ScGaAs2O8 (P-4) | DFT (PBEsol) | enthalpy of formation: -1.8 eV/atom
KBBF (KBe2BO3F2) | HSE06@PBE | calculated direct band gap: 7.780 eV; vs measured: optical gap = 9.7 eV (7 K, lowest)
half-Heusler YNiBi (F-43m) | DFT (PBEsol) | softest optical mode frequency at q = 0 (negative if unstable): 152.1 cm^-1
InAuB2C2 (P-3m1), on the lattice of LiAuB2C2 | DFT (PBEsol) | D(E) averaged from about 0.2 eV below to about 0.2 eV above E_F: 0.206 states/eV per atom
ReSnS2Te2 (P-6m2) | rev-vdW-DF2 | enthalpy of formation: -0.1 eV/atom
monoclinic ordered Sn0.5Si0.5O2 (P2, no. 3) | HSE06@PBE | calculated direct band gap: 4.559 eV
3R-MoS2 (R3m), at 1 GPa | GW (G₀W₀@PBE) | calculated energy band gap: 1.0 eV
Pb4SSe2Te (P3m1) | DFT (PBE) | harmonic mean of the directional hole effective masses: 0.627 m0 | c11: 37.53 GPa | c12: 40.46 GPa | c13: 19.42 GPa | c33: 22.17 GPa